Within PET-MAD-S 1.6 (machine-learned potential), AuGaSe2 (C2/m) (remark: doubtful: it relaxed to a cell whose proportions differ from the given one's by over 8%) is found to have a formation energy per atom of -0.21 eV per atom.
AlIn2N2Sb (P3m1, trigonal) was studied in PBEsol (remark: doubtful), where its electronic DOS in a window of about ±0.2 eV centered on the Fermi energy equals 0.237 states/eV per atom.
ordered InP0.5As0.5 (P3m1, trigonal) (under biaxial strain of +1% in the (0001) plane) was studied in HSEsol, where its theoretical E_gap equals 0.60 eV.
Mo2S2SeTe (P3m1, trigonal) was studied in PBE+D2, where its mean atomic volume equals 20.4 Å³/atom.
Sn2Ge3S2Te3 (Cm, monoclinic) (-2.4% uniaxial deformation along [010], cell otherwise fixed) was studied in PBEsol (remark: doubtful: the gap is so narrow that the bands may be crossed or inverted), where its theoretical E_gap equals 0.13 eV.
Within r²SCAN, NiAs-type MoN (P6_3/mmc, hexagonal) is found to have a single-crystal elastic constant C33 of 598.4 GPa, a single-crystal elastic constant C44 of 94.03 GPa, a Poisson's ratio ν_H in the Hill approximation of 0.334, a longitudinal sound velocity v_l (polycrystalline) of 7.701 km s⁻¹, a polycrystalline transverse sound velocity of 3.845 km s⁻¹ and a Debye temperature from elastic constants of 595.1 K.
InPd2Sc (Fm-3m, cubic) (in the unit cell of ScAg2In) was studied in r²SCAN, where its theoretical E_gap equals 0.00 eV.
Within PBEsol, ordered Zn0.25Hg0.75Se (P-43m, cubic) is found to have a formation energy per atom of -0.31 eV per atom.
Within PBEsol, RuIrCo (P3m1) (-1.5% biaxial strain in the (0001) plane) is found to have a unit cell dimension a of 2.604 angstrom, a c of 6.368 angstrom, a density of 15.65 g/cm³, a mean distance to the closest neighbouring atom of 2.550 angstrom, a shortest Ir–neighbor distance in the first coordination shell of 2.589 angstrom and a longest Ir bond length in the first coordination shell of 2.684 angstrom.
Within PBEsol, FePO3 (R3m, rhombohedral) (under biaxial strain of -1% in the (0001) plane) is found to have a largest atomic spin magnetic moment of 3.735 Bohr magnetons, a strain energy per atom of 2.311 meV per atom and an average in-plane stress (tensile positive) of -2.577 GPa.
4H-Ge (P63/mmc) (-1% biaxial strain in the (0001) plane) was studied in PW91, where its theoretical E_gap equals 0.00 eV.
Within PET-OMat-S (machine-learned potential), ordered Zr0.25Hf0.75Si (Pm, monoclinic) (under biaxial strain of +1.2% in the (001) plane) is found to have a strain energy per atom of 3.851 meV per atom and an average in-plane stress (tensile positive) of 3.002 GPa.
Within r²SCAN, HgZnSe2 (P3m1) (at 4.5 GPa) is found to have a mean atomic volume of 24.3 Å³/atom.
zinc-blende CdTe (+3.6% uniaxial deformation along [001], cell otherwise fixed) was studied in PBEsol, where its lowest ω_opt(Γ) (< 0 if imaginary) equals 132.6 1/cm.
Within MACE-MPA-0 (machine-learned potential), tetragonal Mo2B ((001) plane strained biaxially by +2%, remaining dimensions unchanged) is found to have a strain energy per atom of 20.74 meV per atom and an average in-plane stress (tensile positive) of 12.81 GPa.
CuNiLi2O4 (P2/m, monoclinic) was studied in PBE+U (remark: doubtful: it includes the strain energy of another functional's geometry), where its total-energy difference E − E_I-4m2 equals -48.56 meV per atom.
PbB2SiO6 (R-3) was studied in PBEsol, where its conduction-band effective mass equals 1.35 m_0.
RbTe2O6 (Fd-3m, cubic) (in the unit cell of KTe2O6) was studied in PBE, where its theoretical E_gap equals 0.00 eV.
Experiment gives Se (P3121) a bulk modulus of 9 GPa. Within r²SCAN, simple cubic Se is found to have a K_0 of 78 GPa.
Within PBE, a two-dimensional crystal of TaWSTe3 (remark: doubtful) is found to have an electron work function of 4.77 eV.
Experiment gives LaAs (Fm-3m) a volume of 28.72 Å³/atom (diffraction). Within PBE, rock-salt LaAs (Fm-3m) is found to have a mean atomic volume of 29.7 Å³/atom.
CuSe2NbO7 (Cmcm, orthorhombic) was studied in LDA, where its direction-averaged hole mass m_h (harmonic mean) equals 2.415 m_0.
Hf4C3N (Pm-3m, cubic) was studied in PBE, where its electronic DOS in a window of about ±0.2 eV centered on the Fermi energy equals 0.172 states/eV per atom, its polycrystalline shear modulus in the Voigt-Reuss-Hill approximation equals 193.9 GPa, its Hill-averaged Young's modulus equals 462.1 GPa, its single-crystal elastic constant C11 equals 533.4 GPa, its single-crystal elastic constant C12 equals 107.7 GPa and its single-crystal elastic constant C44 equals 182.3 GPa.
A sheet of Sc2SSe2 was studied in r²SCAN (remark: doubtful: it includes the strain energy of another functional's geometry), where its formation energy per atom equals -1.99 eV per atom.